First-principles data

SnGeSeS$_{3}$ (space group P1, no. 1) / DFT-PBEsol / volume: 26 Å³/atom
Sn$_{2}$EuGe$_{3}$ (space group Pbcm, no. 57) / PBE+U / volume: 26 Å³/atom
rock-salt YS (space group Fm-3m) / PET-OMat-S (machine-learned potential) / volume: 21 Å³/atom [measured: volume 20.65 Å³/atom (diffraction)]
rutile ruthenium dioxide / vdW-DF2 / volume: 11 Å³/atom [measured: volume 10.45 Å³/atom (diffraction)]
SeMoO$_{6}$ (space group P6/mmm, no. 191) / PET-OMAD-S (machine-learned potential) / volume: 14 Å³/atom
TaPt7Si8 (space group Pm) / DFT-r2SCAN / volume: 15 Å³/atom
PbAu$_{2}$PSb (space group Amm2, no. 38) / SevenNet-0 (machine-learned potential) / volume: 26 Å³/atom
mercury telluride (space group F$\bar{4}$3m, no. 216) / DFT (LDA) / volume: 33 Å³/atom [measured: volume 34.01 Å³/atom (diffraction)]
MoV$_{2}$TaS$_{6}$ (space group R3, no. 146) / DFT-PBE (remark: not the ground state) / volume: 17 Å³/atom
strontium titanate (space group Amm2, no. 38), uniaxially strained by +3% along [001] / rigid-ion Morse (force field) (remark: doubtful) / volume: 12 Å³/atom [measured: unstrained SrTiO3 (Pm-3m): volume 11.91 Å³/atom (diffraction)]
CsCl-type ruthenium monosilicide (space group Pm$\bar{3}$m, no. 221) / DFT-PBE / volume: 13 Å³/atom
ZnPb$_{2}$I$_{6}$ (space group P3m1, no. 156) / SevenNet-l3i5+D3(BJ) (machine-learned potential) / volume: 37 Å³/atom